GGA-PBEsol predicts that orthorhombic SrCaCu3O5 (Imm2) (remark: doubtful) has a DOS within ~0.4 eV of E_F of 0.442 states/eV per atom. optB88-vdW predicts that orthorhombic TiW (Cmmm) has a DOS within ~0.2 eV of E_F of 1.421 states/eV per atom and an average electron speed at the Fermi level of 4.055 10⁵ m/s. revPBE+D3(BJ) gives rocksalt CaTe (Fm-3m) a computed largest spacing between adjacent energy levels near the Fermi level of 1.592 eV and a computed HOMO-LUMO gap of 1.592 eV. Experimentally, it has an optical gap of 4.1 eV. PBE+D3 gives tetragonal Cu2SiO4 (I4_1/amd) (remark: doubtful: it includes the strain energy of another functional's geometry) a formation energy from the elements of -1.42 eV atom⁻¹. PW91 predicts that Mn on the Si site (MnSi) in trigonal Ge7Si (P3m1) (on 1 of 4 sublattice sites) (remark: doubtful: it includes the strain energy of another functional's geometry) has an energy of substitution of 1.47 eV. WC predicts that a (11-20)-oriented CuPt-ordered Ga2AsSb surface (R3m) (film thickness 8.5 Å) has a computed energy gap of 0.81 eV. In experiments on bulk GaAs0.5Sb0.5 (alloy, F-43m), the band gap is 0.81 eV. MACE-MPA-0 (machine-learned potential) gives S on the N site (SN) (site 3 of 5) in monoclinic B6N5P (Cm) (on 1 of 15 sublattice sites) an energy of substitution of 3.24 eV. r2SCAN meta-GGA gives the neutral F vacancy (VF) (site 3 of 4) in orthorhombic BaCuF4 (Cmc2_1) (relative to the pure elements, supercell of 24 atoms) (remark: doubtful: it includes the strain energy of another functional's geometry) a formation energy of 3.06 eV. GGA-PBEsol gives orthorhombic AuCuSn2 (Pnnm) a volume of 20.5 Å³/atom. rev-vdW-DF2 predicts that a sheet of SnCdSSe (R3m) (3 layers) (remark: doubtful) has an E_vac − E_CBM of 4.58 eV. GGA-PBE predicts that a (11-20)-oriented trigonal AlWCN surface (P3m1) (film thickness 9.4 Å) has a DOS within ~0.2 eV of E_F of 0.293 states/eV per atom. GGA-PBE predicts that the (100) surface of HfZrN2 (Pmmn) (7.9 Å film) has a work function φ of 3.77 eV.